rhombohedral Ca2 O16 Zr7 [R-3, rhombohedral] by r2SCAN => ΔE_f -3.69 eV atom⁻¹
triclinic Fe3 H4 Li12 O32 P8 Zn1 [P-1, triclinic] by r2SCAN+U => ΔE_f -2.33 eV atom⁻¹
cubic Co1 Tc1 Ti2 [Fm-3m, cubic] by r2SCAN => ΔE_f -0.51 eV atom⁻¹
cubic Ir7 Mn1 [Fm-3m, cubic] by r2SCAN+rVV10 => ΔE_f -0.14 eV atom⁻¹
Li4Ni3Sn3Sb2O16 [Cm] by r2SCAN+U => ΔE_f -1.82 eV atom⁻¹
rhombohedral In1 P1 S1 Zn1 [R3m, rhombohedral] by B3LYP => ΔE_f -0.65 eV atom⁻¹
Ca2V2O7 [P-1] by HSEsol => ΔE_f -2.92 eV atom⁻¹; vs measured: formation enthalpy = -3083 kJ/mol (298 K, Kubaschewski's thermochemical tables)
trigonal Bi1 Ga8 O24 V7 [P-3m1, trigonal] by r2SCAN+U => ΔE_f -2.21 eV atom⁻¹
monoclinic Co3 Ir2 [C2/m, monoclinic] by r2SCAN => ΔE_f 0.07 eV atom⁻¹
orthorhombic Cu2 S2 Se1 Sn1 [Cmc21, orthorhombic] by r2SCAN => ΔE_f -0.39 eV atom⁻¹
monoclinic Cu1 Ir2 O24 Sr7 Ti6 [Cm, monoclinic] by r2SCAN => ΔE_f -2.88 eV atom⁻¹
rhombohedral Cu3 Ga1 Li2 [R-3m, rhombohedral] by PBEsol => ΔE_f -0.16 eV atom⁻¹
tetragonal Ir3 Mo1 Ti4 [I4/mmm, tetragonal] by r2SCAN => ΔE_f -0.86 eV atom⁻¹
KAg [R-3m] by r2SCAN+rVV10 => ΔE_f 0.10 eV atom⁻¹
triclinic O9 V4 Zn2 [P1, triclinic] by r2SCAN+U+rVV10 => ΔE_f -2.26 eV atom⁻¹
rhombohedral Ag1 As1 F6 [R-3, rhombohedral] by r2SCAN+rVV10 => ΔE_f -2.10 eV atom⁻¹